Crystal, Space group, System, Functional, V/N [Å^3/atom], lab value
TaNbPt4Al6, I4/mmm, -, r²SCAN+rVV10, 15.1, -
Cu2CdGeTe2Se2, C2, -, PBE0, 26.0, -
HfSeS4, P-1, -, r²SCAN+D3(BJ)+SOC, 21.9, -
MgLaCu2Zn2, P-3m1, -, rev-vdW-DF2, 18.7, -
LaPt2CuSi2, P-3m1, -, PBEsol, 17.4, -
h-BN, P6_3/mmc, -, LDA, 8.5, volume 9.04 Å³/atom (diffraction)
WAlO4, C2/m, -1% biaxial strain in the (001) plane, PBEsol, 9.8, unstrained WAlO4 (C2/m): volume 9.78 Å³/atom (diffraction)
ZrV2C, Cmcm, -, r²SCAN+SOC, 12.8, -
Al5P2As2Bi, R3m, under biaxial strain of -1% in the (0001) plane, optB88-vdW, 23.6, -
Al3Ga2PAs4, Imm2, under 1 GPa pressure, optB88-vdW, 22.6, -
YAgSeTe, R-3m, -, r2SCAN, 27.3, -
TaW2Mo2, I4/mmm, -, r²SCAN+SOC, 16.2, -
MoRu4Co, R3, -, PET-OMat-S (machine-learned potential), 13.5, -
Cs2ZnO2, I4/mmm, -, r2SCAN, 27.0, -
ordered ZrSb0.5P0.5, P6_3/mmc, -, PET-OMAD-S (machine-learned potential), 20.6, -
MgPt3Se8, R-3m, -, r²SCAN+D3(BJ), 21.8, -
ZnIn3AsTe4, P1, -, HSE06, 33.1, -
CaAg3Ga2, Cmmm, under biaxial strain of -2% in the (001) plane, r2SCAN, 18.9, -
Sr2Ca4TeSe2S3, C2, -, PET-MAD-S 1.6 (machine-learned potential), 27.2, -
anatase-type SnO2, I4_1/amd, -, PET-OMat-S (machine-learned potential), 14.2, SnO2 (P42/mnm): volume 11.92 Å³/atom (diffraction)
Ba2SeH2, P-3m1, under 8 GPa pressure, LDA, 21.9, -
Sr2La4Pd3Pt3, I4/mmm, -, r2SCAN, 24.9, -
Ga2NP, R3m, +1.5% biaxial strain in the (0001) plane, PBEsol, 15.9, -
beta′-MoO3, P21/c, -1% biaxial strain in the (001) plane, PBEsol, 13.4, unstrained MoO3 (P21/c): volume 13.18 Å³/atom (diffraction)